Calculated properties

At the r2SCAN+rVV10+SOC level, O8Se3Te in No. 40 (under uniaxial strain of -2% in the [010] direction) shows a volume of 15 Å³ per atom.

At the HSE06 hybrid DFT level, Cu2NiSc3 in No. 65 (pressure: 8 GPa) shows a volume of 16 Å³ per atom.

According to r2SCAN+SOC, Pt4AgTiCu4 in Pmmm has a volume of 14 Å³ per atom.

According to Stillinger-Weber (force field), SSeTe2Zn4 in No. 38 has a volume of 25 Å³ per atom.

According to HSE06 hybrid DFT, Au3In2Zr2 in No. 166 has a volume of 22 Å³ per atom.

At the DFT (PBEsol) level, Cu10PtRh in No. 12 shows a volume of 12 Å³ per atom.

According to r2SCAN+D4, Ba2S2Se in No. 36 has a volume of 30 Å³ per atom.

At the r2SCAN meta-GGA level, Li2SnGeSe3S in Cm (-0.8% biaxial strain in the (100) plane) shows a volume of 24 Å³ per atom.

According to r2SCAN meta-GGA, BaCa2O3 in No. 71 has a volume of 17 Å³ per atom.

According to DFT-LDA, K2Pd3Te4 in No. 69 (remark: doubtful: it relaxed to a cell whose proportions differ from the given one's by over 8%) has a volume of 27 Å³ per atom.

According to MACE-MPA-0 (machine-learned potential), Nb4Ti3Mo2 in P-3m1 has a volume of 17 Å³ per atom.

At the DFT-LDA level, Al2AsSb in No. 25 shows a volume of 25 Å³ per atom.

According to HSE06 hybrid DFT, F6PdPt in No. 148 (remark: doubtful: it relaxed to a cell whose proportions differ from the given one's by over 8%) has a volume of 15 Å³ per atom. As measured, it has a volume of 13.11 Å³/atom (diffraction).

At the WC level, LaPt3Zn2 in P6/mmm shows a volume of 18 Å³ per atom.

At the HSE06 hybrid DFT level, Ag2PdY3 in No. 123 shows a volume of 23 Å³ per atom.

According to DFT (PBEsol), Cu2FeMnN2Ni4 in No. 139 (remark: not the ground state) has a volume of 10 Å³ per atom.

At the MS-B86bl level, CuMgRbSe2 in No. 67 shows a volume of 29 Å³ per atom.

At the r2SCAN+D3(BJ) level, FeNO2F6 in Cmmm (at 6 GPa) shows a volume of 10 Å³ per atom.

According to PET-OMat-S+D3(BJ) (machine-learned potential), Cd3Te4Zn in No. 215 has a volume of 33 Å³ per atom.

At the PET-MAD-S 1.6 (machine-learned potential) level, D019 Mg3Y shows a volume of 25 Å³ per atom.

According to SG4, TiPtO4 in I41md has a volume of 11 Å³ per atom.

According to HSE06 hybrid DFT, O4TeZn in No. 13 has a volume of 11 Å³ per atom.

At the r2SCAN meta-GGA level, Cl2Cs2F4Pt in No. 139 shows a volume of 23 Å³ per atom.

At the HSE06 hybrid DFT level, CoCu in No. 194 shows a volume of 12 Å³ per atom.